{"compound": "Mg₂BeHg₃Se₃Te₃", "space_group": "Cm, #8", "method": "PET-MAD-S 1.6 (machine-learned potential)", "mean atomic volume [Å3/atom]": 29.2}
{"compound": "TaSiCSn", "space_group": "R3m, #160", "method": "PET-OMat-S (machine-learned potential)", "mean atomic volume [Å3/atom]": 17.6}
{"compound": "NbCuNi6", "space_group": "Cmmm", "system": "at 2 GPa", "method": "r²SCAN+SOC", "mean atomic volume [Å3/atom]": 11.3}
{"compound": "Pt2Sn", "space_group": "I4/mmm", "method": "r²SCAN", "mean atomic volume [Å3/atom]": 19.3}
{"compound": "ordered In₀.₅Ga₀.₅P₀.₅Sb₀.₅", "space_group": "Pmm2, #25", "method": "HISS", "mean atomic volume [Å3/atom]": 26.6}
{"compound": "RbCdInF₆", "space_group": "P312, #149", "method": "GGA-PBEsol", "mean atomic volume [Å3/atom]": 19.2}
{"compound": "AgIn₂", "space_group": "P4/mmm, #123", "method": "AM05", "mean atomic volume [Å3/atom]": 22.4, "lab value": "AgIn2 (I4/mcm): volume = 22.17 Å³/atom (diffraction)"}
{"compound": "zinc-blende aluminum arsenide", "space_group": "F4̄3m, #216", "system": "+0.75% (001) biaxial strain", "method": "PET-OMat-S (machine-learned potential)", "mean atomic volume [Å3/atom]": 23.7, "lab value": "unstrained AlAs (F-43m): volume = 22.67 Å³/atom (diffraction)"}
{"compound": "BeZnCd2SeTe3", "space_group": "Amm2", "method": "GGA-PBEsol", "mean atomic volume [Å3/atom]": 27.8}
{"compound": "Ti₄N", "space_group": "Cmmm, #65", "method": "PET-OMat-S (machine-learned potential)", "mean atomic volume [Å3/atom]": 14.6}
{"compound": "MAX-phase niobium gallium carbide", "method": "HSE", "mean atomic volume [Å3/atom]": 14.3}
{"compound": "SrZnO2", "space_group": "P3121", "method": "rigid-ion Morse (force field)", "mean atomic volume [Å3/atom]": 15.5, "lab value": "SrZnO2 (Pnma): volume = 13.90 Å³/atom (diffraction)"}
{"compound": "Li₂CaOSe", "space_group": "P4/mmm, #123", "method": "r²SCAN", "mean atomic volume [Å3/atom]": 15.5}
{"compound": "NiBi₂", "space_group": "C2/m, #12", "method": "GGA-PBEsol", "mean atomic volume [Å3/atom]": 23.0}
{"compound": "Mn2Fe3", "space_group": "Fmmm", "method": "MEAM (force field)", "mean atomic volume [Å3/atom]": 12.0}
{"compound": "ordered Ge₀.₁₂₅Si₀.₈₇₅", "space_group": "P4̄3m, #215", "system": "+2.4% axial strain in the [111] direction", "method": "MACE-MPA-0 (machine-learned potential)", "mean atomic volume [Å3/atom]": 21.1}
{"compound": "MgScNO", "space_group": "P4/mmm", "method": "HSEsol", "mean atomic volume [Å3/atom]": 10.4}
{"compound": "O", "space_group": "C2/m", "method": "BEEF-vdW", "mean atomic volume [Å3/atom]": 13.3}
{"compound": "LaYSeS", "space_group": "Cm", "method": "GGA-PBEsol", "mean atomic volume [Å3/atom]": 23.7}
{"compound": "Sc3Pd2Ni", "space_group": "P4/mmm", "system": "-3% uniaxial strain along [110]", "method": "r²SCAN", "mean atomic volume [Å3/atom]": 16.9}
{"compound": "SbNTe", "space_group": "P2₁/c, #14", "method": "HSE06+D3(BJ)", "mean atomic volume [Å3/atom]": 32.4}
{"compound": "SrGa₆", "space_group": "P4/mmm, #123", "method": "GGA-PBEsol", "mean atomic volume [Å3/atom]": 20.4}
{"compound": "WNbC₂", "space_group": "Pmm2, #25", "method": "r²SCAN+rVV10", "mean atomic volume [Å3/atom]": 10.9}
{"compound": "TiCo₅", "space_group": "Cmmm, #65", "method": "GGA-PBEsol", "mean atomic volume [Å3/atom]": 10.9}
{"compound": "LuAuGe", "space_group": "P63mc", "system": "+1% uniaxial strain along [1-100]", "method": "GGA-PBEsol", "mean atomic volume [Å3/atom]": 19.5, "lab value": "unstrained LuAuGe (P63mc): volume = 19.68 Å³/atom (diffraction)"}
{"compound": "HfZrGeP", "space_group": "R3m", "method": "r²SCAN", "mean atomic volume [Å3/atom]": 19.4}
{"compound": "Hf₂V₂CN₂", "space_group": "Imm2, #44", "method": "BEEF-vdW", "mean atomic volume [Å3/atom]": 11.9}
{"compound": "ordered In₁.₅Ga₀.₅NSb", "space_group": "Cm, #8", "method": "HSE12s", "mean atomic volume [Å3/atom]": 22.0}
{"compound": "Sn₂ZnSSe₂", "space_group": "P3m1, #156", "method": "r²SCAN+rVV10+SOC", "mean atomic volume [Å3/atom]": 30.2}
{"compound": "Ru2Ge", "space_group": "Immm", "method": "r²SCAN+SOC", "mean atomic volume [Å3/atom]": 14.4}
{"compound": "PdSb₂ (palladium diantimonide)", "space_group": "Pnnm, #58", "system": "-2.4% axial strain in the [010] direction", "method": "vdW-DF3-opt2", "mean atomic volume [Å3/atom]": 23.9, "lab value": "unstrained PdSb2 (Pa-3): volume = 22.45 Å³/atom (diffraction)"}
{"compound": "Hf2GaC", "space_group": "P63/mmc", "method": "MS0", "mean atomic volume [Å3/atom]": 15.9}